Simulation summary

Ba3HfTi2O9 (Pmm2) / DFT (PBE) / volume per atom 14 Å3/atom
InGaY2N4 (P-42m, no. 111) / SevenNet-0+D3(BJ) (machine-learned potential) / volume per atom 16 Å3/atom
zinc-blende MgSe (F-43m, no. 216) / MACE-MPA-0 (machine-learned potential) / volume per atom 27 Å3/atom
VN (P4/nmm) / rSCAN / volume per atom 9 Å3/atom [measured: VN (Fm-3m): volume 8.77 Å³/atom (diffraction)]